DFT results

Crystal; Space group; Case; Method; Result; measured
Rh3Ge2; Cmcm, no. 63; -; DFT (PBEsol); "elastic shear modulus 75 GPa; tensile modulus 202 GPa"; -
ScInSe2; R-3m, no. 166; -; hybrid DFT (HSE06); "electron complexity factor (HSE06) 3.2; me* (HSE06, lightest direction) 0.68 m_e; me* (HSE06, heaviest direction) 0.96 m_e; minimum vertical separation between the two lowest conduction bands near the CBM (HSE06) 0.21 eV; assured n-type complexity factor calculated with the HSE06 hybrid functional 3.2; assured m*_DOS,e (HSE06) 1.84 m_e"; -
Ni3ZnAlGe5; Immm; -; DFT (r2SCAN); "mean linear thermal expansion coefficient at 300 K within the full quasi-harmonic approximation (r2SCAN) 16.5 ×10⁻⁶ K⁻¹; r²SCAN fraction of the positive part of CTE(300 K) compensated by modes with γi < 0 0.00 %; absolute difference between the r2SCAN mean linear thermal expansion coefficient at 300 K and 21 × 10⁻⁶/K 5.9 ×10⁻⁶ K⁻¹"; -
HgCdIn4Se8; F-43m; -; r2SCAN+rVV10; calculated VBM–CBM gap 0.29 eV; -
MgRh2PdBi2(001) surface; Cmmm, no. 65; -; DFT (r2SCAN); E_surf 0.57 J m⁻²; -
Ag2CuSbS4; I-42m, no. 121; temperature: 300; Boltzmann equation in the hybrid HSE06; "mean phonon thermal conductivity at 300 K from Boltzmann transport with the HSE06 hybrid functional 1.07 W/mK; phonon thermal conductivity κph in the direction where it is lowest, from the Boltzmann equation with HSE06 at 300 K 0.96 W/mK; κph anisotropy ratio (max/min, 300 K, HSE06-BTE) 1.16; HSE06-BTE average phonon linewidth normalized by frequency at 300 K 5.30 %; coherence (tunnelling) conductivity normalised to total κL at 300 K (HSE06 + BTE) 13.00 %"; -
Mg5HgSi; P4/mmm; (113) surface; DFT (r2SCAN); workfunction 3.72 eV; -
tin monoselenide (SnSe); Pnma, no. 62; -; HSE06+D3; "calculated direct gap Eg^dir 0.91 eV; mass per unit volume 6.51 g/cm³; ΔE vs. competing phases -120 meV per atom"; smallest direct gap 1.05 eV (orthorhombic layered Pmcn, 300 K, polarised white-light reflection/transmission), density 6.179 g/cm³ (orthorhombic, 300 K)
ZrSnN2; R3m, no. 160; -; DFT (r2SCAN); bulk elastic modulus 48 GPa; -
beta-RuP4; P-1; -; hybrid DFT (HSE06); calculated direct gap Eg^dir 2.13 eV; band gap 0.64 eV (h, triclinic, powder, 400 to 550 K, thermal gap, twice the resistivity activation energy, resistivity vs temperature)
Li3Mo2N4; R-3m, no. 166; spin-orbit: if heavy; isotropic Eliashberg theory in r2SCAN; isotropic Migdal–Eliashberg critical temperature 1.1 K; -
Hf3Bi; P42/n; -; r2SCAN+rVV10; atomic volume 22.8 Å^3/atom; -
ZnGa2SnN4; I-42m, no. 121; temperature: 300, grain: 20; Boltzmann equation in PET-MAD, on a structure that the potential relaxed and DFT didn't; "mean phonon thermal conductivity κph at 300 K from the Peierls-Boltzmann equation with a learned interatomic potential 71.74 W/mK; κL along the highest-κL direction (BTE, MLIP, 300 K) 73.60 W/mK; lattice thermal conductivity along the least conductive direction at 300 K (BTE, machine-learned potential) 68.02 W/mK; κph anisotropy ratio (max/min, 300 K, MLFF + BTE) 1.08; isotopically pure mean κL at 300 K (MLIP, BTE) 83.36 W/mK; MLIP-BTE average phonon linewidth normalized by frequency at 300 K 0.31 %"; -
Be2TeSe; I-42d; -; hybrid DFT (HSE06); total magnetic moment per atom 0.00 μB/atom; -
CsScTe2; R-3m, no. 166; temperature: 900, bands: hse06, carriers: electrons, doping: 19; AMSET without the carriers' screening of phonons (r2SCAN's bands fitted to HSE06's, with spin-orbit coupling); "Seebeck coefficient calculated with AMSET at 900 K and an electron concentration of 10¹⁹ cm⁻³ -486 μV/K; AMSET-calculated power factor (PF) at 900 K, maximised over electron concentration 11.2 μW/(cm K²); AMSET power factor at 900 K and optimal electron doping along the most favourable axis 15.3 μW/(cm K²); AMSET peak σS² along the most favourable axis divided by σS² along the least favourable axis at equal n-type doping and 900 K 5.1; peak n-type ZT at 900 K with an assumed lattice thermal conductivity 0.68"; -
TiSnO4; I-4m2, no. 119; temperature: 300; hybrid DFT (HSE06); "largest eigenvalue of the κl tensor at 300 K (HSE06 + BTE) 10.34 W/mK; average lattice thermal conductivity without isotope scattering at 300 K from the Boltzmann transport equation using HSE06 8.72 W/mK; four-phonon scattering fraction for heat-carrying phonons at 300 K (BTE, HSE06) 10.1 %; phonon MFP at 50% of cumulative κL at 300 K from the HSE06 Boltzmann transport equation 17.9 nm; lattice thermal conductivity κa at 300 K (Boltzmann transport, HSE06 hybrid functional) 10.34 W/mK; bb component of the lattice thermal conductivity tensor at 300 K (BTE with HSE06 force constants) 10.34 W/mK"; -
W2SiSe4S2; P-3m1, no. 164; -; hybrid DFT (HSE06); calculated direct gap Eg^dir 1.71 eV; -
LiPtCrO4; P4122, no. 91; double counting: following, bands: r2scan, kelvin: 600, wavelength: 633; r2SCAN+DMFT at 600 K with no U on the anions; "Eg (paramagnetic, DMFT optics) 2.0 eV; R(633 nm) from DMFT 20 %; α(633 nm) from DMFT 0.0 per μm; photon energy at which an insulator's DMFT absorption coefficient reaches 5 μm⁻¹ 2.4 eV; share of incident solar energy absorbed by a 200 nm thin film in DMFT 25 %"; -
Zr8Tc; C2/m; -; r2SCAN with the coupling to phonons; linear specific heat coefficient γel (r2SCAN, incl. any SOC correction) 37.05 mJ/(mol K²); -
LiSnS; C2/m; wavelength: 980, thickness: 1500, diameter: 20, bias: 2, gap: HSE06, bands: hse06; AMSET (on HSE06's bands); "μe in the photodiode 276.2 cm²/Vs; photodiode hole mobility μh 284.3 cm²/Vs"; -
AcAu5; P6/mmm; -; DFT (r2SCAN); "mass per unit volume 15.40 g/cm³; ΔE vs. competing phases 28 meV per atom; E_coh 3.94 eV/atom; density of states at the Fermi energy 0.49 per eV per atom"; -
MnNiAs; P-62m; -; DFT (r2SCAN); atomic volume 13.7 Å^3/atom; -
Sr3PbO4; I-43m; -; r2SCAN, without spin-orbit coupling, averaged at 300 K, over all directions; average effective mass of holes 0.30 m_e; -
Y2Tc3Ru; P63/mmc; (10-12) surface; DFT (r2SCAN); E_surf 2.07 J m⁻²; -
Se2S; P21/c, no. 14; temperature: 900, bands: hse06, carriers: electrons, doping: 19; phonons at Γ and the response to a field (r2SCAN); "ε_static as supplied to AMSET 6.0; effective polar optical phonon energy 7 meV"; -
Cu3Au3Ta2Te8; R3m, no. 160; temperature: 600, bands: hse06, carriers: electrons, doping: 19; r2SCAN's bands fitted to HSE06's (with spin-orbit coupling); band gap used in the calculation (HSE06 with spin-orbit coupling) 1.61 eV; -
Ge8Te7Se; R3m, no. 160; -; r2SCAN+D4 with independent particles and HSE06's gap; "spread of the absorption onset energy E_onset between polarisations 0.22 eV; maximum theoretical power conversion efficiency (PCE) of a solar absorber layer 500 nm thick 16.9 %; high-frequency dielectric constant ε∞ in the independent-particle approximation 27.64; absorption coefficient at 589 nm 82.18 per μm"; -
Pt2SeS; P-4m2, no. 115; temperature: 300; Boltzmann equation in r2SCAN; "directionally averaged lattice thermal conductivity κL at 300 K from the r2SCAN phonon BTE 48.20 W/mK; minimum over directions of the lattice thermal conductivity κl at 300 K from r2SCAN Boltzmann transport 43.71 W/mK; ratio of κL in the most conductive direction to that in the least conductive at 300 K (Boltzmann transport, r²SCAN) 1.15; mean fractional phonon linewidth ⟨Γ/ω⟩ at T = 300 K from r²SCAN 0.3 %; relative coherence contribution to the lattice thermal conductivity at 300 K (BTE, r2SCAN) 0.05 %"; -
pilsenite (Bi4Te3); -; -; rev-vdW-DF2; total magnetic moment per atom 0.00 μB/atom; -
ScW2N4; Pnnm, no. 58; -; DFT (r2SCAN); calculated VBM–CBM gap 0.00 eV; -
K2YO2(0001) surface; P-3m1, no. 164; -; DFT (r2SCAN); workfunction 3.26 eV; -
BeAlBS4; I-4; -; hybrid DFT (HSE06); calculated direct gap Eg^dir 3.70 eV; -